Calculated properties

HSE06@PBE predicts that a 2D sheet of Hf₄Se₁₀Zr [C2/m] (1 layer thick) has a calculated minimum direct band gap of 1.487 eV. HSE06@PBE gives Ga₃InN₄ [Cm] a calculated minimum direct band gap of 2.182 eV. When Ga3InN4 (alloy, P63mc) is measured, the band gap is 2.55 eV (film, 105 nm, 295 K, optical transmission). HSE03 predicts that the c-BN(110) surface (6.4 Å thick) has a calculated minimum direct band gap of 3.727 eV. Measurements on BN (hexagonal layered, P63/mmc) find a smallest direct gap of 6.36 eV (film, 300 K, photocurrent excitation spectroscopy). HSE06@PBE gives the InP(110) surface (6.3 Å thick) a calculated minimum direct band gap of 1.742 eV. When bulk InP (sphalerite, F-43m) is measured, the band gap is 1.35 eV (at Γ). HSE06@PBE predicts that S₃Sb₂ [C2/m] has a calculated minimum direct band gap of 1.578 eV. In the lab, S3Sb2 (Pnma) shows a smallest direct gap of 1.72 eV (single crystal, optical absorption). HSE06@PBE predicts that the (100) surface of HfZrO4 [Pmmn] (3.6 Å film) has a calculated minimum direct band gap of 5.591 eV. PBEsol gives Al₂As₂InP [I4̄m2] a calculated minimum direct band gap of 1.178 eV. PBE gives the (11-20) surface of In3PSb2 [P3m1] (6.8 Å film) a calculated minimum direct band gap of 0.703 eV.